According to optB86b-vdW, the (100) surface of ThNi2P2 (thorium nickel phosphide) (P4/nmm) (thickness t = 10.2 Å) has an electron work function of 4.2 eV.
According to r2SCAN meta-GGA, a (100)-oriented film of CoIrGeSi (thickness: approx. 14 Å, indexing: ordered cell, substitution: Ti for outermost Ge) has an electron work function of 3.9 eV.
When TaS2 (P-3m1) is measured, the work function is 5.2 eV. According to PBE+D3(BJ), a free-standing 2D crystal of 1T-TaS2 (3-layer-thick film) has an electron work function of 5.1 eV.
According to DFT (PBEsol), the (001) surface of Ta2WSi6 (tantalum tungsten silicide) (C222) (thickness t = 19.7 Å) has an electron work function of 4.1 eV.
According to HSE06 hybrid DFT, a (11-20)-oriented film of intermetallic LiPt (~8 Å thick) (remark: doubtful: this k-mesh is coarse for a metal) has an electron work function of 4.0 eV.
According to r²SCAN+rVV10, the (001) surface of W2MoSi6 (tungsten molybdenum silicide) (C222) (thickness t = 19.8 Å) has an electron work function of 4.2 eV.
Experimentally, VO2 (P21/c) has a work function of 4.81 eV. According to DFT (PBEsol), rutile VO2(100) (thickness t = 4.5 Å) has an electron work function of 5.4 eV.
In experiments on the (111) surface of Au (Fm-3m), the work function is 5.31 eV (fcc, (111) face). At the PW91 level, Au(111) (thickness t = 4.7 Å) shows an electron work function of 5.5 eV.
In experiments on NiSi (Pnma), the work function is 4.84 eV. According to DFT-LDA, the (001) surface of B20 NiSi (P213) (8.9 Å film) has an electron work function of 4.8 eV.
At the r²SCAN+rVV10 level, a free-standing 2D crystal of SnTaS3Se (Pm) (2-layer-thick film) (remark: doubtful) shows an electron work function of 5.4 eV.
At the DFT (PBE) level, intermetallic Ni3Cu(100) (I4/mmm) (thickness t = 7.1 Å) shows an electron work function of 4.8 eV.
According to revTPSS, the (010) surface of TaNbP4 (tantalum niobium phosphide) (Cm) (thickness t = 9.7 Å) has an electron work function of 4.4 eV.
According to DFT (PBE), the (100) surface of BaCuCoAs2 (barium copper cobalt arsenide) (I-4m2) (thickness t = 4.1 Å) has an electron work function of 4.3 eV.
According to vdW-DF-C09, a sheet of InSbSe3 (C2/m) (1 layer) has an electron work function of 5.6 eV.
Experimentally, CoSi (P213) has a work function of 4.87 eV (polycrystal). According to r2SCAN meta-GGA, B20 CoSi(001) (P213) (thickness t = 11.1 Å) has an electron work function of 4.5 eV.
At the r2SCAN meta-GGA level, the (100) surface of ThGaSi (thorium gallium silicide) (I-4m2) (thickness t = 4.2 Å) shows an electron work function of 3.6 eV.